1. rock-salt lutetium monosulfide: PW91 formation energy per atom -1.94 eV atom⁻¹; vs measured: formation enthalpy -416.6 kJ/mol (powder, 298 K, Knudsen effusion mass spectrometry with Gibbs-Duhem integration)
2. CsTlIBr (space group P4/mmm, No. 123): PBE+rVV10L computed E$_{g}$ (direct) 2.741 eV
3. Hf$_{2}$SnS$_{6}$ (space group P$\bar{3}$m1, No. 164): DFT-PBE electron effective mass 0.49 m_e
4. Sr$_{2}$PbSnO$_{6}$ (space group C2/m, No. 12): MACE-MPA-0 (machine-learned potential) V/N 14.6 Å^3/atom